Calculated properties

* orthorhombic Nb<sub>6</sub>Mo<sub>5</sub>Mn (Immm), neutral hydrogen interstitial (H<sub>i</sub>), simulation box of 24 atoms: DFT-r2SCAN largest displacement of a host atom 0.123 angstrom
* TiRu2Ni3Al4, (110) film, about 8 Å thick: HSE12s theoretical electronic band gap 0.00 eV
* HfSnS3Se (P-1), Br substituting for Se, 1 in 4: rVV10 substitutional energy -0.35 eV
* monoclinic AgCuNiSn (P2<sub>1</sub>/m): DFT-r2SCAN density of electronic states g(E) within roughly 0.2 eV on either side of the Fermi level 0.387 states/eV per atom
* tetragonal Pt<sub>3</sub>Au (P4/mmm), (110) facet, d<sub>slab</sub> = 3.9 Å: vdW-DF3-opt1 (remark: doubtful: it includes the strain energy of another functional's geometry) specific surface energy 2.10 J/m²
* A15 Nb<sub>3</sub>Te, arsenic at the niobium position (AsNb), doped with 4.17% arsenic: DFT-r2SCAN a 5.284 angstrom, ⟨d<sub>NN</sub>⟩ (dopant site, 14-fold coordination) 3.152 angstrom, per-atom volume change ΔV/V<sub>0</sub> 0.774 %
* tetragonal TiPd<sub>12</sub>Sn<sub>3</sub> (P4/mmm), neutral palladium on the tin site (PdSn) (site 2 of 2), simulation box of 32 atoms: TM density of electronic states g(E) within roughly 0.4 eV on either side of the Fermi level 0.597 states/eV per atom
* rhombohedral Ta<sub>2</sub>AlC (R3m), (11-20) facet, d<sub>slab</sub> = 4.6 Å: DFT-r2SCAN work function Φ 3.85 eV
* triclinic Mg<sub>2</sub>Zn<sub>3</sub>S<sub>3</sub>O<sub>2</sub> (P1): r2SCAN+D3(BJ)-ATM mixing energy relative to Mg<sub>2</sub>Zn<sub>3</sub>O<sub>5</sub> and Mg<sub>2</sub>Zn<sub>3</sub>S<sub>5</sub> in the C2 structure 26.74 meV atom⁻¹
* tetragonal barium thioaluminate (P4/nbm), (100) facet, d<sub>slab</sub> = 15.3 Å: DFT-PBEsol specific surface energy 0.26 J/m²
* orthorhombic Ba<sub>2</sub>IrPdIn<sub>4</sub> (Amm2): DFT-r2SCAN a 8.090 angstrom, unit cell dimension b 4.529 angstrom, cell parameter along the c axis 11.67 angstrom, density 8.018 g/cm3, ⟨d<sub>NN</sub>⟩ 2.886 angstrom, minimum distance between any two atoms 2.790 angstrom
* B2 PdIn, molybdenum at the palladium position (MoPd), 1-in-16 replacement: DFT-r2SCAN density of electronic states g(E) within roughly 0.4 eV on either side of the Fermi level 0.329 states/eV per atom
* triclinic ZnIn<sub>3</sub>AsTe<sub>4</sub> (P1): DFT-HSE06 theoretical width of the largest electronic gap close to E<sub>F</sub> 1.491 eV, theoretical gap between the highest occupied and lowest unoccupied levels 1.491 eV
* tetragonal CaPtAl (P4/nmm): DFT-r2SCAN atomic volume 21.0 Å^3/atom; vs experimental value: CaPtAl (Pnma): volume = 19.82 Å³/atom (293 K, diffraction)
* monoclinic In<sub>3</sub>Ga<sub>2</sub>AlN<sub>6</sub> (P2), carbon at the nitrogen position (CN) (next to 2 Ga and 2 In), 1-in-12 replacement: BEEF-vdW (remark: doubtful: the moment doesn't fit the electron count, so bands are partly filled on this k-mesh) net magnetic moment of the simulation cell (spin only) 0.540 μB, highest spin moment of any atom 0.153 μB
* tetragonal HfPdCu (I4mm), (110) facet, d<sub>slab</sub> = 9.5 Å: r2SCAN+SOC density of electronic states g(E) within roughly 0.2 eV on either side of the Fermi level 0.455 states/eV per atom
* monoclinic BaCuCrTe<sub>3</sub> (P2<sub>1</sub>/m), (010) facet, d<sub>slab</sub> = 8.4 Å: DFT-r2SCAN highest spin moment of any atom 3.441 μB
* NbRh, (001) film, thickness ≈ 11 Å: optB86b-vdW+SOC density of electronic states g(E) within roughly 0.2 eV on either side of the Fermi level 0.826 states/eV per atom
* monoclinic CaZnTeO<sub>5</sub> (C2/c), neutral zinc on the tellurium site (ZnTe), simulation box of 32 atoms: PBEsol+U net magnetic moment of the simulation cell (spin only) 4 μB, highest spin moment of any atom 0.665 μB
* triclinic AgGa<sub>2</sub>S<sub>3</sub>I (P1), neutral vacant sulfur site (VS) (next to 3 Ga), simulation box of 35 atoms: DFT-PBEsol mean outward displacement of first-shell atoms from the defect site -0.114 angstrom, largest displacement of a host atom 0.512 angstrom
* La2AuZn4Al3 (P-4m2), Si substituting for Al (5-fold site), 1 in 12: DFT-PBEsol density of electronic states g(E) within roughly 0.4 eV on either side of the Fermi level 0.465 states/eV per atom
* fergusonite gadolinium niobate, (110) facet, d<sub>slab</sub> = 4.8 Å: HSEsol highest spin moment of any atom 6.901 μB
* tetragonal HfNb<sub>2</sub>Si<sub>2</sub> (P4/mbm), (100) facet, d<sub>slab</sub> = 10.2 Å: vdW-DF-C09 density of electronic states g(E) within roughly 0.2 eV on either side of the Fermi level 0.790 states/eV per atom
* triclinic ScSeS (P-1): HISS theoretical direct band gap 2.476 eV